CuPtF6 (P-1)
functional: r²SCAN+U
theoretical direct gap Eg^dir: 1.83 eV

chondrodite (Mg5Si2O8F2)
functional: HSE06
theoretical direct gap Eg^dir: 7.08 eV

Zn4BeS5 (I-4m2)
functional: HSE06
theoretical direct gap Eg^dir: 3.81 eV

full-Heusler Ru2CrGe
functional: HSE06
theoretical direct gap Eg^dir: 0.35 eV

Bi14O20(SO4) (Cm)
functional: HSE06
theoretical direct gap Eg^dir: 3.89 eV

Li3SbO4 (P2/c)
functional: HSE06
theoretical direct gap Eg^dir: 5.21 eV

CaCu3Sn4O12 (Im-3)
functional: r²SCAN+U+rVV10
theoretical direct gap Eg^dir: 2.24 eV

BaYSi4N7 (P6_3mc)
functional: HSE06
theoretical direct gap Eg^dir: 4.41 eV
observed: optical gap 4.9 eV (for creating an exciton, at an unstated temperature, by diffuse reflectance)

K2Pb(OH)6 (R-3)
functional: HSE06
theoretical direct gap Eg^dir: 3.82 eV

Ba4AsBr5 (Immm)
functional: HSE06
theoretical direct gap Eg^dir: 2.24 eV

orthoferrite SmFeO3 (Pnma)
functional: HSE06
remark: 4f levels left out
theoretical direct gap Eg^dir: 3.61 eV
observed: optical gap 2.06 eV

BaY2Si2O7F2 (P-1)
functional: HSE06
theoretical direct gap Eg^dir: 6.93 eV